{"formula": "ordered Hf0.5Ti0.5Te2", "sg": "P2/m, monoclinic", "case": "under 3 GPa", "xc": "HSE06+D3(BJ)", "computed band gap [eV]": 0.00}
{"formula": "Ti2Se", "sg": "P6_3/mmc, hexagonal", "xc": "PBEsol", "remark": "doubtful", "resistivity at 300 K [μΩ cm]": 81.4}
{"formula": "rock-salt calcium telluride", "sg": "Fm-3m, cubic", "case": "-3.6% isotropic strain within the (001) plane", "xc": "PBEsol0", "computed band gap [eV]": 2.63, "experimental value": "unstrained CaTe (Fm-3m): optical gap = 4.1 eV"}
{"formula": "BeSe (beryllium selenide)", "sg": "P-3m1, trigonal", "xc": "LDA (VWN)", "remark": "doubtful: it includes the strain energy of another functional's geometry", "energy relative to the zinc blende structure [meV/atom]": 107.6}
{"formula": "Co2AlSi", "sg": "Fm-3m, cubic", "xc": "PBEsol", "lowest optical phonon at the zone centre (negative if imaginary) [cm⁻¹]": 237.9}
{"formula": "ZrTi5AgIn", "sg": "Pmm2, orthorhombic", "xc": "r2SCAN", "mean distance from Ti to its 14 nearest neighbours [Å]": 3.049}
{"formula": "ordered In0.25Al0.75N", "sg": "P3m1, trigonal", "xc": "GLLB-SC", "computed smallest direct gap [eV]": 2.653}
{"formula": "Pb5SnS2Te4", "sg": "Pm, monoclinic", "case": "-2.4% isotropic strain within the (100) plane", "xc": "PET-OMAD-S (machine-learned potential)", "volume [Å³ per atom]": 29.7}
{"formula": "HfIr2Ga", "sg": "I4/mmm, tetragonal", "xc": "PBEsol", "volume [Å³ per atom]": 15.4}
{"formula": "MgZrCo", "sg": "Cmcm, orthorhombic", "case": "under 9 GPa", "xc": "LDA", "density of states within about 0.2 eV of the Fermi level [states/eV per atom]": 0.606}
{"formula": "In4As2NP", "sg": "Cm, monoclinic", "case": "ε_[001] = +3%, uniaxial", "xc": "PBEsol", "volume [Å³ per atom]": 24.1}
{"formula": "ordered LiBa0.5Ca0.5Sb0.25As0.75", "sg": "Cm, monoclinic", "xc": "HSE06", "formation energy [eV per atom]": -1.13}
{"formula": "Zr2MoPd", "sg": "P4/mmm, tetragonal", "xc": "r2SCAN", "formation energy [eV per atom]": -0.42}
{"formula": "AlSiP", "sg": "P3m1, trigonal", "case": "ε_[0001] = -4.5%, uniaxial", "xc": "PBEsol", "volume [Å³ per atom]": 19.9}
{"formula": "ScCd2", "sg": "P6/mmm, hexagonal", "xc": "BEEF-vdW", "remark": "without LO-TO splitting", "highest zone-center phonon frequency [cm⁻¹]": 155}
{"formula": "ordered Mg0.5Hg0.5Se", "sg": "P-4m2, tetragonal", "xc": "RS-DDH", "computed smallest direct gap [eV]": 1.374}
{"formula": "Sr3Sc2Cu2O5Te2", "sg": "I4/mmm", "xc": "PBEsol", "volume [Å³ per atom]": 16.8}
{"formula": "TaTi2N3", "sg": "P6_3mc, hexagonal", "case": "at the lattice parameters of TaW2N3", "xc": "MS1", "density of states within about 0.4 eV of the Fermi level [states/eV per atom]": 0.464, "spin polarisation near the Fermi level [%]": -2.03, "largest spin moment on one atom [μB]": 0.433}
{"formula": "CoSn2I6", "sg": "C2/m, monoclinic", "xc": "r2SCAN+rVV10", "remark": "without LO-TO splitting", "highest zone-center phonon frequency [cm⁻¹]": 157}
{"formula": "LaYO4", "sg": "Cm", "xc": "r2SCAN", "density [g/cm³]": 5.712, "mean distance to the nearest neighbour [Å]": 2.027, "lattice constant a [Å]": 6.660, "lattice constant b [Å]": 3.981, "lattice constant c [Å]": 6.462, "β of the conventional cell [°]": 98.01}
{"formula": "ordered Ba0.5Ca0.5InAlTe4", "sg": "P422, tetragonal", "case": "-3% (001) biaxial strain, out-of-plane dimension fixed", "xc": "HSE06", "computed band gap [eV]": 1.31}
{"formula": "TaAg2Cu3", "sg": "P4mm, tetragonal", "case": "under 16 GPa", "xc": "TM", "density of states within about 0.2 eV of the Fermi level [states/eV per atom]": 0.488}
{"formula": "Al5N2P3", "sg": "R3m, rhombohedral", "case": "ε_[11-20] = -2.4%, uniaxial", "xc": "r2SCAN", "remark": "without LO-TO splitting", "highest zone-center phonon frequency [cm⁻¹]": 739}
{"formula": "CdPt5Sb", "sg": "P4/mmm, tetragonal", "xc": "HSE12", "computed band gap [eV]": 0.00}
{"formula": "Ti3Mo", "sg": "Immm, orthorhombic", "xc": "LDA", "remark": "doubtful: it includes the strain energy of another functional's geometry", "formation energy [eV per atom]": -0.08}
{"formula": "BaMg2Cu", "sg": "R3m", "xc": "PBEsol", "density of states within about 0.2 eV of the Fermi level [states/eV per atom]": 0.662, "mean Fermi velocity [10⁵ m/s]": 4.773, "shear modulus (Hill average) [GPa]": 11.63, "Young's modulus (Hill average) [GPa]": 30.49, "elastic constant C11 [GPa]": 52.53, "elastic constant C12 [GPa]": 28.55}
{"formula": "MgSn4SeTe4", "sg": "I4mm, tetragonal", "xc": "LDA", "volume [Å³ per atom]": 28.7}
{"formula": "WPdPt", "sg": "Cmcm", "xc": "PBEsol", "lowest optical phonon at the zone centre (negative if imaginary) [cm⁻¹]": 84.25}
{"formula": "RbAuC2", "sg": "P4/mmm, tetragonal", "xc": "WC", "volume [Å³ per atom]": 25.7}
{"formula": "Ge9C", "sg": "R3m, rhombohedral", "case": "ε_[0001] = +1.6%, uniaxial", "xc": "PBEsol", "density of states within about 0.2 eV of the Fermi level [states/eV per atom]": 0.089, "energy relative to the unstrained cell [meV/atom]": 2.617, "uniaxial stress, positive in tension [GPa]": 2.484}
{"formula": "ZrCu2Ni2Ga", "sg": "Imm2, orthorhombic", "case": "-0.5% isotropic strain within the (001) plane", "xc": "r2SCAN", "longest distance from Ga to its first shell of neighbours [Å]": 2.985, "strain normal to the (001) plane [%]": 0.623}
{"formula": "Sc3HfTa2P6", "sg": "C2/m, monoclinic", "case": "at the lattice parameters of Sc3HfZr2P6", "xc": "HSE06", "computed band gap [eV]": 0.00}